Calculated properties

- hexagonal CaEu2H6 (P-62m): DFT (r2SCAN) volume 13 Å³ per atom
- La2IrSi (Pmn21): DFT-PBE volume 25 Å³ per atom
- triclinic Mg2AlSi2N5 (P1): hybrid DFT (HSE06) calculated least direct gap 5.43 eV
- B3Se2S3I4 (Pm), no spin: r2SCAN+rVV10 energy of formation -0.2 eV per atom
- cubic sodium metaniobate (NaNbO3) (Pm-3m): DFT-PBE energy of formation -2.5 eV per atom [measured: NaNbO3 (rhombic, Pbcm): formation enthalpy -1325 kJ/mol (298 K)]
- CaGa2Se4 (I-4): rev-vdW-DF2 volume 26 Å³ per atom [measured: CaGa2Se4 (Fddd): volume 25.00 Å³/atom (diffraction)]
- ε-Cu3Sn (Pmmn): DFT (r2SCAN) shear modulus 45 GPa, Young's modulus 121 GPa [measured: shear modulus 41.69 GPa (293 K, from Young's modulus and Poisson's ratio measured in compression), Young's modulus 123.2 GPa (ultrasonic pulse-echo)]
- monoclinic LiCoTiBr6 (C2): r2SCAN+U (remark: the magnetic order is undecided) net moment 0.0 μB per atom
- tetragonal CsPd2As2 (P4/mmm), treated as non-magnetic: DFT (r2SCAN) energy of formation -0.4 eV per atom
- orthorhombic Li5OBr3 (Pmm2): DFT-PBE net moment 0.0 μB per atom
- Rb4CoO2F3 (P4/nmm): DFT (r2SCAN) volume 19 Å³ per atom
- monoclinic BaCoIO6 (C2/m): r2SCAN+U largest atomic moment 2.95 μB, magnetisation 0.00 T, lead of parallel spins over the best other order -10 meV per magnetic atom
- 4H-CdI2 (P63mc): r2SCAN+rVV10 shear modulus 10 GPa, Young's modulus 24 GPa [measured: CdI2 (CdI2 type, P-3m1): shear modulus 8.51 GPa (298 K, Hill average of single-crystal elastic constants, Brillouin scattering)]
- antiperovskite La3AlN: DFT (r2SCAN) net moment 0.0 μB per atom
- monoclinic Ag3Ni2F7 (Cm): r2SCAN+U volume 13 Å³ per atom
- monoclinic RbMoCl3 (C2/c): r2SCAN+U+rVV10 calculated band gap 3.0 eV
- tetragonal TiCrBe2 (P4/mmm): DFT (r2SCAN) energy of formation 0.0 eV per atom
- monoclinic BPN2F2 (P21): DFT (r2SCAN) density 2.63 g/cm³, energy above competing phases 57 meV/atom, cohesive energy 5.16 eV/atom
- potarite (PdHg) (P4/mmm), (101) surface: PET-MAD transition-state energy for splitting H2 by a learned potential, which relaxed the structures 0.24 eV, energy of H2's fragments side by side by a learned potential, which relaxed the structures -0.24 eV
- double perovskite Ca2MnReO6: DFT-PBE net moment 0.3 μB per atom
- ZrNi2Al3 (P6/mmm): DFT (r2SCAN) density 5.50 g/cm³, energy above competing phases 56 meV/atom, cohesive energy 4.92 eV/atom, states at Fermi level 0.39 per eV per atom
- CuPt-ordered InAlP2 (R3m): hybrid DFT (HSE06) calculated band gap 2.0 eV [measured: Al0.5In0.5P (alloy, F-43m): smallest direct gap 2.69 eV (film, 5 K)]
- rhombohedral MgZnS2 (R-3m): hybrid DFT (HSE06) calculated band gap 2.3 eV
- monoclinic MgZn2AlN3 (0 0 1) (P2/m), against: water: band alignment (HSE06, as a correction to r2SCAN) margin for making hydrogen at pH 7 by HSE06 1.74 eV, margin for making oxygen at pH 7 by HSE06 -1.20 eV, limiting margin for splitting neutral water by HSE06 -1.20 eV